When Ag2TlPO4 (I-42m) is calculated with mBJ, the theoretical min. direct gap is 3.130 eV.
In the lab, Ca4Bi6O13 (Amm2) at ambient pressure shows a band gap of 2.82 eV (powder, diffuse reflectance). When Ca4Bi6O13 (Amm2) (pressure: 5 GPa) is calculated with LDA, the theoretical min. direct gap is 1.839 eV.
When MgCN2 (R-3m) is calculated with Hartree-Fock, the theoretical min. direct gap is 12.85 eV.
We ran GW (G0W0 from PBE) on KBr3 (P-1) and found that its theoretical min. direct gap is 3.876 eV.
When Lu2ScInN4 (P4/mmm) is calculated with HSE, the theoretical min. direct gap is 1.105 eV.
We ran HSE on AuGaI4 (I-4) (at the lattice parameters of AgGaI4) and found that its theoretical min. direct gap is 2.920 eV.
Measurements on unstrained SnS (alpha-SnS, orthorhombic Pnma) find a smallest direct gap of 1.39 eV (single crystal, 27 K, spectroscopic ellipsometry). We ran MS1 on alpha-SnS (Pnma) (-2.25% biaxial strain in the (001) plane, other dimensions held) (remark: doubtful: the cell may not be fully relaxed) and found that its theoretical min. direct gap is 0.999 eV.
When high-cristobalite AlPO4 is calculated with B1WC, the theoretical min. direct gap is 7.194 eV.
When Li2ScTlS2Se2 (P1) (under uniaxial strain of -2.25% in the [010] direction) is calculated with GW (G0W0 from r2SCAN), the theoretical min. direct gap is 3.326 eV.
In experiments on unstrained Hf3N4 (I-43d), the band gap is 2.05 eV (soft X-ray absorption and emission spectroscopy). When Hf3N4 (C2/m) (-1.5% (001) biaxial strain) is calculated with vdW-DF-cx, the theoretical min. direct gap is 0.992 eV.
When Y2ScCu3O6 (C2/m) is calculated with r²SCAN, the theoretical min. direct gap is 2.772 eV.
When LuScGe2O7 (C2) is calculated with GGA-PBEsol, the theoretical min. direct gap is 3.994 eV.
We ran HSE on SrRuHgH6 (R3m) and found that its theoretical min. direct gap is 3.270 eV and its hole effective mass m_h* harmonically averaged over directions is 3.544 m_0.
As measured, FeAsSe (P21/c) has a band gap of 0.6 eV (Arrhenius slope of resistivity). We ran r2SCAN+rVV10+SOC on FeAsSe (P21/c) and found that its theoretical min. direct gap is 0.761 eV.
When InAlPSb (R3m) is calculated with HISS, the theoretical min. direct gap is 0.702 eV.
When RbSe (Immm) is calculated with r²SCAN, the theoretical min. direct gap is 1.672 eV.
We ran AM05 on Al3SiCN3 (Pm) and found that its theoretical min. direct gap is 3.780 eV.
When MgV2O6 (C2/m) (-0.8% (001) biaxial strain) is calculated with DD-r2SCANH (remark: doubtful: this method may have relaxed the cell to another structure than the given one), the theoretical min. direct gap is 5.453 eV.
Measurements on Ca3N2 (α, anti-bixbyite, Ia-3) find a band gap of 1.55 eV. When Ca3N2 (P63/mmc) is calculated with HSE, the theoretical min. direct gap is 2.324 eV.
Experiment gives GeO2 (rutile, P42/mnm) a band gap of 4.68 eV (10 K, optical absorption). When alpha-PbO2-type GeO2 (Pbcn) is calculated with revM06, the theoretical min. direct gap is 6.413 eV.
When ScAgSe2 (P3m1) is calculated with HSE, the theoretical min. direct gap is 2.450 eV.
When MgAs2O6 (P-31m) (-1.6% uniaxial strain along [11-20]) is calculated with HSE, the theoretical min. direct gap is 5.769 eV, the energy difference ΔE with respect to the unstrained lattice is 2.659 meV atom⁻¹ and the uniaxial stress σ (positive in tension) is -5.344 GPa.
When Mg4GeSn (R-3m) is calculated with GW (G0W0 from r2SCAN), the theoretical min. direct gap is 1.029 eV.
We ran MN15 on SrClBr (P4/nmm) and found that its theoretical min. direct gap is 6.428 eV.
When SnSiO4 (I-4) is calculated with HSE, the theoretical min. direct gap is 5.428 eV.
As measured, SrO (Fm-3m) has a smallest direct gap of 5.79 eV (at X, at an unstated temperature, by optical measurements, on a single crystal). We ran r2SCAN+D3(BJ) on SrO (P63/mmc) (initially wurtzite) and found that its theoretical min. direct gap is 3.011 eV.
We ran ωB97X on ScAl3N4 (Amm2) and found that its theoretical min. direct gap is 9.405 eV.
We ran M06-SX on BeZnSn2N4 (I-4) and found that its theoretical min. direct gap is 2.067 eV.
We ran r2SCAN+D3(BJ)-ATM on YScO4 (Cm) (+1% (010) biaxial strain) and found that its theoretical min. direct gap is 4.069 eV.
When VMnAl2 (F-43m) (under uniaxial strain of -2% in the [110] direction) is calculated with HISS, the theoretical min. direct gap is 0.496 eV, the energy difference ΔE with respect to the unstrained lattice is -6.366 meV atom⁻¹ and the uniaxial stress σ (positive in tension) is 3.791 GPa.
We ran GGA-PBEsol on HfSiGe2O8 (C2/m) and found that its theoretical min. direct gap is 2.339 eV.
When Rb4HClBr2 (P2/m) (under uniaxial strain of -2% in the [001] direction) is calculated with GGA-PBEsol, the theoretical min. direct gap is 3.691 eV.